First-principles data

Formula	Space group	Case	Functional	Remark	Result	experiment
Sc3Y2N5	I4/mmm, no. 139	-	GGA-PBEsol	-	shear modulus (Hill average) 141.9 GPa; Young's modulus (Hill average) 340.3 GPa; elastic constant C11 376.5 GPa; elastic constant C12 92.86 GPa; elastic constant C13 92.70 GPa; elastic constant C33 385.1 GPa	-
ordered GaP0.25As0.5Sb0.25	Pmm2, no. 25	-	MACE-MPA-0 (machine-learned potential)	-	shear modulus (Hill average) 32.87 GPa; Young's modulus (Hill average) 83.69 GPa; Poisson's ratio (Hill average) 0.273; Vickers hardness (empirical estimate) 4.963 GPa; longitudinal speed of sound in a polycrystal 4.604 km/s; transverse speed of sound in a polycrystal 2.573 km/s	-
InScO3	P3m1, no. 156	-	GGA-PBEsol	-	shear modulus (Hill average) 40.94 GPa; Young's modulus (Hill average) 112.7 GPa; elastic constant C11 273.4 GPa; elastic constant C12 160.9 GPa; elastic constant C13 100.4 GPa	-
cinnabar-type HgSe	P3221	-	DFT-LDA	-	shear modulus (Hill average) 19.13 GPa; Young's modulus (Hill average) 50.11 GPa; Poisson's ratio (Hill average) 0.310	HgSe (F-43m): shear modulus 14.8 GPa (isotropic average of measured elastic constants), Poisson's ratio 0.361 (isotropic average of measured elastic constants)
CsCl-type CoGa	-	-	PET-OMat-S (machine-learned potential)	-	shear modulus (Hill average) 58.42 GPa; Young's modulus (Hill average) 157.3 GPa; elastic constant C11 204.9 GPa; elastic constant C12 154.1 GPa; elastic constant C44 100.9 GPa; Poisson's ratio (Hill average) 0.347	-
In2AlSb3	I-4m2, no. 119	-	GGA-PBE	-	shear modulus (Hill average) 22.29 GPa; Young's modulus (Hill average) 56.57 GPa; elastic constant C11 74.52 GPa; elastic constant C12 18.06 GPa; elastic constant C13 30.27 GPa; elastic constant C33 60.65 GPa	-
NaCl-type CdSe	-	-	r²SCAN	-	shear modulus (Hill average) 32.74 GPa; Young's modulus (Hill average) 85.03 GPa; elastic constant C11 119.5 GPa; elastic constant C12 45.70 GPa; elastic constant C44 30.23 GPa; Poisson's ratio (Hill average) 0.298	CdSe (P63mc): shear modulus 15.3 GPa, Young's modulus 50 GPa, Poisson's ratio 0.37
TaVSe5	Pmm2, no. 25	-	PET-MAD-S 1.6 (machine-learned potential)	-	shear modulus (Hill average) 4.93 GPa; Young's modulus (Hill average) 13.27 GPa; Poisson's ratio (Hill average) 0.345; longitudinal speed of sound in a polycrystal 2.116 km/s; transverse speed of sound in a polycrystal 1.028 km/s; elastic Debye temperature 108.5 K	-
ordered Al0.6Ga0.4P0.6As0.4	R3m, no. 160	-	PET-OMat-S (machine-learned potential)	-	shear modulus (Hill average) 44.23 GPa; Young's modulus (Hill average) 110.3 GPa; elastic constant C11 139.2 GPa; elastic constant C12 43.49 GPa; elastic constant C13 34.45 GPa; elastic constant C33 150.1 GPa	-
h-WO3	P6/mmm, no. 191	-	MACE-MPA-0 (machine-learned potential)	-	shear modulus (Hill average) 97.61 GPa; Young's modulus (Hill average) 244.2 GPa; energy relative to the P4/nmm structure 4.15 meV/atom; Poisson's ratio (Hill average) 0.251; longitudinal speed of sound in a polycrystal 6.917 km/s; transverse speed of sound in a polycrystal 3.990 km/s	-
PtNi3Ge4	Pm, no. 6	-	PET-OMat-S (machine-learned potential)	-	shear modulus (Hill average) 47.68 GPa; Young's modulus (Hill average) 127.7 GPa	-
Al3NPAs	P3m1	-	PET-OMat-S (machine-learned potential)	-	shear modulus (Hill average) 38.88 GPa; Young's modulus (Hill average) 101.5 GPa; elastic constant C11 127.5 GPa; elastic constant C12 60.41 GPa; elastic constant C13 55.16 GPa; elastic constant C33 202.1 GPa	-
HgPbO3	R32, no. 155	-	SevenNet-l3i5 (machine-learned potential)	-	shear modulus (Hill average) 21.06 GPa; Young's modulus (Hill average) 59.24 GPa; elastic constant C11 159.9 GPa; elastic constant C12 117.9 GPa; elastic constant C13 74.55 GPa; elastic constant C33 124.0 GPa	-
CdTaO3	Pm-3m	-	SevenNet-0 (machine-learned potential)	-	shear modulus (Hill average) 46.74 GPa; Young's modulus (Hill average) 128.7 GPa; elastic constant C11 304.7 GPa; elastic constant C12 107.7 GPa; elastic constant C44 26.90 GPa; Poisson's ratio (Hill average) 0.376	-
Ag6InSn	P4/mmm, no. 123	-	PET-OMat-S (machine-learned potential)	-	shear modulus (Hill average) 13.04 GPa; Young's modulus (Hill average) 36.97 GPa; elastic constant C11 81.83 GPa; elastic constant C12 70.04 GPa; elastic constant C13 71.57 GPa; elastic constant C33 80.81 GPa	-
MgZrTa2O8	P2, no. 3	-	MACE-MPA-0 (machine-learned potential)	-	shear modulus (Hill average) 65.27 GPa; Young's modulus (Hill average) 171.7 GPa; Poisson's ratio (Hill average) 0.315; longitudinal speed of sound in a polycrystal 5.895 km/s; transverse speed of sound in a polycrystal 3.064 km/s; elastic Debye temperature 445.3 K	-
wurtzite ZnSe	P63mc	started as wurtzite	Stillinger-Weber (force field)	-	shear modulus (Hill average) 27.08 GPa; Young's modulus (Hill average) 71.02 GPa; elastic constant C11 100.5 GPa; elastic constant C12 45.30 GPa; elastic constant C13 42.39 GPa; elastic constant C33 103.2 GPa	ZnSe (F-43m): shear modulus 29.1 GPa, Young's modulus 70.9 GPa
HfIrSi	P-62m, no. 189	-	PET-OMat-S (machine-learned potential)	-	shear modulus (Hill average) 102.8 GPa; Young's modulus (Hill average) 265.0 GPa; elastic constant C11 367.0 GPa; elastic constant C12 134.6 GPa; elastic constant C13 150.5 GPa; elastic constant C33 288.4 GPa	-
SnSiO4	P21	-	rigid-ion Morse (force field)	doubtful: it relaxed to a cell whose proportions differ from the given one's by over 8%	shear modulus (Hill average) 30.20 GPa; Young's modulus (Hill average) 62.80 GPa; Poisson's ratio (Hill average) 0.040; longitudinal speed of sound in a polycrystal 3.959 km/s; transverse speed of sound in a polycrystal 2.741 km/s; elastic Debye temperature 363.9 K	-
InGa3N3As	P3m1, no. 156	-	PET-OMAD-S (machine-learned potential)	-	shear modulus (Hill average) 47.59 GPa; Young's modulus (Hill average) 125.8 GPa; elastic constant C11 172.7 GPa; elastic constant C12 96.44 GPa; elastic constant C13 72.30 GPa; elastic constant C33 235.4 GPa	-
Ge6STe5	P1	-	SevenNet-0 (machine-learned potential)	-	shear modulus (Hill average) 12.23 GPa; Young's modulus (Hill average) 30.71 GPa; Poisson's ratio (Hill average) 0.256; longitudinal speed of sound in a polycrystal 2.614 km/s; transverse speed of sound in a polycrystal 1.498 km/s; elastic Debye temperature 163.0 K	-
InGaAlAs3	P3m1	on the lattice of InGaAlSb3	MACE-MPA-0 (machine-learned potential)	-	shear modulus (Hill average) 22.09 GPa; Young's modulus (Hill average) 47.99 GPa; elastic constant C11 51.56 GPa; elastic constant C12 6.03 GPa; elastic constant C13 1.42 GPa; elastic constant C33 53.12 GPa	-
B2 IrAl	Pm-3m	-	PET-OMat-S (machine-learned potential)	-	shear modulus (Hill average) 102.5 GPa; Young's modulus (Hill average) 267.6 GPa; elastic constant C11 327.6 GPa; elastic constant C12 179.2 GPa; elastic constant C44 127.3 GPa	-
ordered ZnSe0.75Te0.25	P3m1, no. 156	-	SevenNet-0+D3(BJ) (machine-learned potential)	-	shear modulus (Hill average) 18.76 GPa; Young's modulus (Hill average) 50.98 GPa; elastic constant C11 86.81 GPa; elastic constant C12 52.70 GPa; elastic constant C13 40.29 GPa; elastic constant C33 100.4 GPa	-
bct Sn	I4/mmm, no. 139	-	PET-OMat-S (machine-learned potential)	doubtful: it relaxed to a cell whose proportions differ from the given one's by over 8%	shear modulus (Hill average) 7.32 GPa; Young's modulus (Hill average) 20.93 GPa; elastic constant C11 56.64 GPa; elastic constant C12 51.20 GPa; elastic constant C13 31.28 GPa; elastic constant C33 107.7 GPa	Sn (I41/amd): Young's modulus 50 GPa (293 K, annealed); Sn (body-centred tetragonal, I41/amd): shear modulus 19 GPa
GaB3N3P	Pmm2, no. 25	-	MACE-MPA-0+D3(BJ) (machine-learned potential)	-	shear modulus (Hill average) 37.98 GPa; Young's modulus (Hill average) 101.1 GPa; Poisson's ratio (Hill average) 0.331	-
ordered AlP0.8As0.2	R3m, no. 160	-	GFN1-xTB (tight binding)	-	shear modulus (Hill average) 35.98 GPa; Young's modulus (Hill average) 91.99 GPa; elastic constant C11 125.1 GPa; elastic constant C12 45.26 GPa; elastic constant C13 36.97 GPa; elastic constant C33 133.6 GPa	-
Co2NiAg2CuAl6	Pmm2, no. 25	-	MACE-MPA-0 (machine-learned potential)	-	shear modulus (Hill average) 40.52 GPa; Young's modulus (Hill average) 110.2 GPa	-
TlGaPAs	Pmm2	-	PET-OMat-S (machine-learned potential)	-	shear modulus (Hill average) 28.22 GPa; Young's modulus (Hill average) 71.83 GPa; Poisson's ratio (Hill average) 0.273; longitudinal speed of sound in a polycrystal 3.861 km/s; transverse speed of sound in a polycrystal 2.159 km/s; elastic Debye temperature 241.4 K	-
ordered In0.5Ga0.5Se	R3m, no. 160	-	SevenNet-0+D3(BJ) (machine-learned potential)	-	shear modulus (Hill average) 13.79 GPa; Young's modulus (Hill average) 36.20 GPa; elastic constant C11 69.57 GPa; elastic constant C12 29.15 GPa; elastic constant C13 14.00 GPa; elastic constant C33 46.31 GPa	-
CoAgSn8	C222, no. 21	-	MACE-MPA-0 (machine-learned potential)	-	shear modulus (Hill average) 15.21 GPa; Young's modulus (Hill average) 41.54 GPa; Poisson's ratio (Hill average) 0.365; longitudinal speed of sound in a polycrystal 3.071 km/s; transverse speed of sound in a polycrystal 1.414 km/s; elastic Debye temperature 163.6 K	-
ordered Ge0.5Sn0.5S0.75Se0.25	Cm, no. 8	-	SevenNet-l3i5 (machine-learned potential)	-	shear modulus (Hill average) 14.12 GPa; Young's modulus (Hill average) 37.03 GPa; Poisson's ratio (Hill average) 0.311; longitudinal speed of sound in a polycrystal 3.296 km/s; transverse speed of sound in a polycrystal 1.725 km/s; elastic Debye temperature 198.0 K	-